Computed values

We ran HSE06 hybrid DFT on nickel phosphorus trisulfide (NiPS3) in #12 and found that its calculated band gap is 2.6 eV. When it is measured, the optical gap is 1.8 eV (roughly, the onset of absorption above weak d–d peaks, between 10 and 400 K, by spectroscopic ellipsometry, on a single crystal).

We ran r2SCAN+D3(BJ) on ordered In0.125Ga0.625Al0.25Te in #156 and found that its calculated E_g^dir is 1.022 eV.

When lead zirconate (PbZrO3) in #99 (biaxial ε_∥ = +3.6%, (100) plane) is calculated with r2SCAN meta-GGA, the average electron effective mass is 0.35 m₀.

When MnPtSe2 in P-3m1 is calculated with SevenNet-0 (machine-learned potential), the formation energy from the elements is -0.2 eV atom⁻¹.

When MgBaGe in #216 is calculated with SevenNet-l3i5 (machine-learned potential), the lowest q = 0 optical phonon frequency ν_opt (minus sign if imaginary) is 145.9 1/cm.

When ordered In0.25Ga0.25Al0.5Sb in #1 (ordering with P1 symmetry, 50% of pairs unlike) is calculated with LAK (remark: doubtful: it includes the strain energy of another functional's geometry), the relative energy taking the Cm atomic ordering with 46% unlike-species pairs as zero is 0.136 meV/atom.

When AgF in Fm-3m (on the lattice of NaF) is calculated with DFT (PBE) (remark: doubtful), the mean density of states in a window of roughly ±0.2 eV centred on E_F is 0.215 states/eV per atom.

We ran r2SCAN+D4 on orthorhombic silicon disulfide (biaxial ε_∥ = +1.6%, (001) plane) and found that its average electron effective mass is 0.88 m₀.

When ordered WSe0.5Te1.5 in #156 (pressurized to 4.5 GPa) is calculated with DFT-LDA, the atomic volume is 21 Å^3/atom.

When sodium niobate (NaNbO3) in #161 is calculated with WC, the calculated band gap is 2.4 eV. Measurements on NaNbO3 (orthorhombic perovskite, Pbcm) find a band gap of 3.45 eV.

When YSiGeNbSe8 in #119 is calculated with r2SCAN meta-GGA, the atomic volume is 26 Å^3/atom.

When CFTSe (Cu2FeSnSe4) in #121 ((001) plane strained biaxially by +1.5%, remaining dimensions unchanged) is calculated with DFT-LDA, the mean density of states in a window of roughly ±0.4 eV centred on E_F is 0.460 states/eV per atom and the highest spin moment of any atom is 2.927 μ_B.

We ran revPBE on anatase (titanium dioxide) (C2/c starting geometry) and found that its calculated band gap is 2.2 eV. As measured, TiO2 (I41/amd) has a band gap of 3.2 eV (anatase, bulk value).

When Pb3Cd2Se5 in C2/m (+2% biaxial strain in the (001) plane) is calculated with DFT (PBEsol), the atomic volume is 27 Å^3/atom.

We ran DFT (PBEsol) on TiAl2PbO6 in #121 and found that its atomic volume is 10 Å^3/atom.

When GeHfO3 in #38 is calculated with DFT (PBE), the calculated E_g^dir is 3.046 eV.